| Crystal | Symmetry | Functional | Result | experiment |
|---|---|---|---|---|
| NaNiF3 | Pm-3m | r²SCAN linear response, mean field | mean-field Néel temperature T_N from linear-response theory 461 K | - |
| RbTlAu2I4 | P2/m | r²SCAN+rVV10 | volumetric mass density 6.44 g/cc; E_compound − E_competing phases 72 meV/atom; cohesive energy (E_coh) 2.66 eV/atom | - |
| monoclinic Fe4BaS5 | C2/m, no. 12 | DFT-r2SCAN | theoretical minimum direct band gap 0.61 eV | - |
| rhombohedral Fe3KO5 | R32, no. 155 | r²SCAN+U | formation energy -1.74 eV/atom | - |
| cubic TaLi3S4 | P-43m, no. 215 | DD-r²SCANH with spin-orbit coupling | DD-r2SCANH minimum direct gap minus fundamental gap 0.32 eV | - |
| tetragonal RhCs3H4 | I4/mmm, no. 139 | DFT-HSE06 | theoretical electronic band gap 1.79 eV | - |
| trigonal Fe5Na2O9 | P-3m1, no. 164 | DFT-r2SCAN | mean atomic volume 12.8 Å³ per atom | - |
| cubic VLi3O4 | P-43n, no. 218 | DFT-r2SCAN | mean atomic volume 10.2 Å³ per atom | VLi3O4 (Pmn21): volume = 10.65 Å³/atom (diffraction) |
| orthorhombic LaLiB2O5 | C2221, no. 20 | DFT-r2SCAN | formation energy -2.96 eV/atom | - |
| trigonal TiZrCl2 | P3m1, no. 156 | rev-vdW-DF2 | formation energy -1.30 eV/atom | - |
| monoclinic Sn6Au4Rh2Hf5 | Cm, no. 8 | DFT-r2SCAN | magnetic moment 0.00 μB/atom | - |
| rhombohedral CsAtF6 | R-3, no. 148 | r²SCAN+rVV10 | theoretical minimum direct band gap 5.24 eV | - |